DFT results

HSE predicts that LaCuAl3 (space group Fmm2) has a calculated E_gap of 0.0 eV.
r²SCAN+D4 predicts that a (1 1 0)-oriented Ba2MgSeO6 surface (space group Fm-3m) (film 5.6 angstroms in thickness) has a calculated E_gap of 1.9 eV.
rVV10 gives a (1 0 0)-oriented LaRhPdP2 surface (space group P4/nmm) (film 8.4 angstroms in thickness) a calculated E_gap of 0.0 eV.
HSE12s predicts that a (0 1 0)-oriented PbSnSSe surface (space group P2_1/m) (film 6.3 angstroms in thickness) has a calculated E_gap of 0.9 eV.
PBEsol+D3(BJ) gives Ge4Sn5SiC6 (space group Cm) a calculated E_gap of 0.0 eV.
HSEsol gives a (10-11) film of MgSnP (about 8 Å thick (on the ordered crystal's own axes)) a calculated E_gap of 0.0 eV.
HSE gives a (100) film of MgSnN2 (about 9 Å thick ({10-10} on the underlying hexagonal axes), with Si for the outermost Sn) a calculated E_gap of 2.0 eV.
HSE gives Hf2NbGa (space group P4/mmm) a calculated E_gap of 0.0 eV.
LDA gives the (100) surface of CaNiSi3 (space group I4mm) (8.1 Å film) a calculated E_gap of 0.0 eV.
HSE predicts that a (1 0 0)-oriented LaNiGa3 surface (space group I-4m2) (film 4.2 angstroms in thickness) has a calculated E_gap of 0.0 eV.
r²SCAN predicts that a two-dimensional (2D) nanosheet of AgBrCl (space group Cm) (2-layer stack) has a calculated E_gap of 0.0 eV.
BEEF-vdW gives a (11-20)-oriented film of ordered InP0.75As0.25 (approx. thickness: 10 Å, orientation: {110} (parent cubic basis)) a calculated E_gap of 1.0 eV.
PBEsol+DMFT gives ZrTi2Ir2RhIn3 (space group Amm2) a calculated E_gap of 0.0 eV.
r²SCAN+SOC gives a (11-20)-oriented indium bismuthide surface (space group P-6m2) (film 8.6 angstroms in thickness) a calculated E_gap of 0.0 eV.
r²SCAN+rVV10 gives a (0 0 1)-oriented nickel metasilicate surface (space group C2/c) (film 9.7 angstroms in thickness) (remark: doubtful: the cells may differ in a second way, such as a distortion that only some of them made, so their differences needn't come from the stated change) a calculated E_gap of 1.3 eV.
SOGGA11-X predicts that Cd2SnSe3S (space group P1) has a calculated E_gap of 3.4 eV.
HSE gives Ba4C4BrCl (space group C2) a calculated E_gap of 0.0 eV.
vdW-DF3-opt2 predicts that V2Se5 (space group Pmmn) has a calculated E_gap of 0.2 eV.
HISS gives Hf4RhPd (space group Cmmm) a calculated E_gap of 0.0 eV.
HSE12s predicts that LaScZn2 (space group P4/mmm) has a calculated E_gap of 0.0 eV.
HSE gives a (0 1 0)-oriented Mg2AgInS4 surface (space group Cm) (film 8.1 angstroms in thickness) a calculated E_gap of 2.6 eV.
Experiment gives ZnO2 (Pa-3) a band gap of 4.5 eV (nanostructure, optical measurement). DD-r²SCANH predicts that ZnO2 (space group Pa-3) has a calculated E_gap of 5.4 eV.
HSE03 gives a sheet of SbBO3 (space group P-1) (1 layer) a calculated E_gap of 4.3 eV.
HSE12 gives the (101) surface of RuPt5 (space group P4/mmm) (8.0 Å film) a calculated E_gap of 0.0 eV.